DFT results

compound  symmetry  case  theory  remark  result  observed
trigonal Ni3In2  P-3m1, no. 164  -  r2SCAN meta-GGA  -  cell volume per atom 15 Å^3/atom  -
tetragonal KLuTe4  P4/nbm, no. 125  -  MGGAC  doubtful  hole effective mass (harmonic mean over directions) 0.387 m₀  -
tetragonal HfAlN  P4/nmm, no. 129  -  BEEF-vdW  -  average DOS within approximately ±0.2 eV of the Fermi level 0.308 states/eV per atom; Hill shear modulus 85.51 GPa; VRH Young's modulus 211.6 GPa; elastic constant C11 321.3 GPa; elastic constant C12 138.0 GPa; elastic constant C13 74.85 GPa  -
monoclinic Zr4Ir4Si3Ge  Pm, no. 6  -  GGA-PBEsol  -  average DOS within approximately ±0.4 eV of the Fermi level 0.536 states/eV per atom  -
tetragonal Pd2CuGa  P4/mmm, no. 123  -  SCAN  -  average DOS within approximately ±0.2 eV of the Fermi level 0.184 states/eV per atom; mean Fermi speed 6.371 10⁵ m/s  -
Ru3CuCo3  R3m  -  r2SCAN meta-GGA  -  average DOS within approximately ±0.2 eV of the Fermi level 0.961 states/eV per atom; spin polarization near EF 1.78 %; largest on-site spin moment 2.039 Bohr magnetons  -
orthorhombic WAlO4  Imm2, no. 44  -  PET-MAD-S 1.6 (machine-learned potential)  -  energy relative to the Cmmm ordering 59.55 meV atom⁻¹  -
beta-gallium(II) selenide  -  +2% uniaxial strain along [11-20]  MACE-MPA-0+D3(BJ) (machine-learned potential)  -  cell volume per atom 25 Å^3/atom  unstrained GaSe (P63/mmc): volume = 24.13 Å³/atom (diffraction)